Calculated properties

Formula; Space group; System; Functional; Remark; Calculated Eg [eV]; measured
Y3Fe5O12; Ia-3d; -; DFT-HSE06; -; 3.21; band gap 2.8 eV
chalcopyrite silver aluminum ditelluride; -; cell and ions relaxed in r2SCAN+rVV10; evGW0; -; 2.44; band gap 2.35 eV (chalcopyrite)
CsGeSe4Sm; P2_12_12_1, #19; -; r²SCANh; 4f levels left out; 2.73; band gap 2.2 eV (orthorhombic)
hexagonal lanthanum oxysulphide; -; structure from r2SCAN relaxation; PBE0; -; 4.83; -
indium mononitride; -; -; LAK; -; 0.22; band gap 0.7 eV (300 K, direct)
haydeeite (Cl2Cu3H6MgO6); -; -; PBE0; -; 4.59; -
cassiterite (tin(IV) oxide); -; structure from r2SCAN relaxation; DFT-HSE06; -; 2.84; band gap 3.6 eV (tetragonal)
ZrCl4; P2/c; -; BEEF-vdW; -; 3.67; -
gallium(III) fluoride; R-3c, #167; -; HSE06+D3; -; 7.74; band gap 9.8 eV
OsTe2; Pa-3; -; r²SCANh; -; 0.56; -
zinc-blende copper monofluoride; -; -; HSE06+D3; -; 0.42; -
sillenite Bi12GeO20; -; structure from r2SCAN relaxation; r²SCAN0; -; 4.62; band gap 3.2 eV (single crystal)
MnWO4; P2/c; on the r2SCAN+U structure; HLE17; -; 2.37; -
mercury(II) sulfate; Pmn2_1, #31; -; PBE0; -; 3.97; band gap 4.13 eV (298 K, UV-Vis-NIR transmittance)
tungsten(VI) oxytetrafluoride; P-1, #2; -; DFT (LDA); -; 4.31; -
wolframite-type magnesium wolframate; P2/c, #13; structure from r2SCAN relaxation; HISS; -; 5.64; band gap 4.06 eV (wolframite, monoclinic)